| compound | symmetry | functional | result | experimental value |
|---|---|---|---|---|
| GeTa10Mo6Se31 | R3m | r2SCAN+rVV10 | theoretical band gap 0.00 eV | - |
| SbSiTe₃ | R3̄, no. 148 | HSE06+D3 | theoretical band gap 0.71 eV | band gap = 0.6 eV (powder, optical absorption edge) |
| GaAlO₃ | P2/c, no. 13 | HSE | theoretical minimum direct band gap 6.20 eV; crystal density 5.31 g/cm3; decomposition energy ΔEd (compound minus competing phases) 27 meV/atom | GaAlO3 (alloy, R-3c): band gap = 6.45 eV (film, XPS energy-loss onset) |
| BaCdTiTe4 | Ama2 | r2SCAN+rVV10 | E_f -1.03 eV/atom | - |